| Crystal | Symmetry | Case | Functional | Calculated band gap [eV] | experimental value |
|---|---|---|---|---|---|
| TiRuO4 | Cmmm | - | GGA-PBE | 0.00 | - |
| Ti2CO2 | I-4m2 | +3% uniaxial strain along [100] | GGA-PBEsol | 0.81 | - |
| CsKI2 | R-3m | at 2 GPa | PBE0@PBE | 5.92 | - |
| Pb₂ZrTiO₆ | Amm2 | - | DFT-LDA | 2.22 | - |
| Hf₅S₉Se | P3m1 | - | HSE06@PBE | 1.21 | - |
| SrNi₂As₂ | I4/mmm | - | DFT-LDA | 0.00 | band gap 0 eV (a metal, no gap) |
| GaAlN₂ | Pm | -0.75% biaxial strain in the (100) plane | HSE06@PBE | 3.12 | - |
| Al₃P₂As | Imm2 | - | r²SCANh+D4 | 2.28 | - |
| GaAl2BN4 | Pm | at 6 GPa | r²SCAN | 4.08 | - |
| B1 CaSe | - | - | r²SCANh+D4+SOC | 3.01 | band gap 3.85 eV (NaCl structure, 2 K, indirect, X-Gamma) |
| AgInPCl | P-6m2 | at 2 GPa | SCAN | 0.00 | - |
| HgCl | I4/mmm | - | DFT-LDA | 2.11 | band gap 3.5 eV |
| Al₂CO | P6̄m2 | - | HSEsol | 2.76 | - |
| zinc-blende ZnSe | F-43m | - | GLLB-SC | 2.08 | band gap 2.69 eV (bulk, UV-Vis absorption) |
| YIn₄N₅ | R3̄m | - | DFT-LDA | 0.55 | - |
| CoPdPt₂Ge₂Si₂ | I4mm | +0.5% biaxial strain in the (001) plane | PW91 | 0.00 | - |
| Ge2InSbTe5 | P3m1 | -0.8% uniaxial strain along [1-100] | r²SCAN | 0.00 | - |
| Co₂NiCu | R3m | - | SCAN | 0.00 | - |
| LuCuSn | P6₃mc | +0.8% biaxial strain in the (10-10) plane | GGA-PBE | 0.00 | - |
| K₅AgSe₃ | P6̄2m | - | HSE | 1.92 | - |
| PbCaRuO₄ | I4mm | - | vdW-DF-cx | 0.00 | - |
| AgGaOTe | R3m | at 2 GPa | DFT-LDA | 0.00 | - |
| Fe₂Pt₃Ni₃ | C2/m | -1% biaxial strain in the (001) plane | GGA-PBE | 0.00 | - |
| BaCaF₄ | R3̄m | - | r²SCAN0 | 9.66 | - |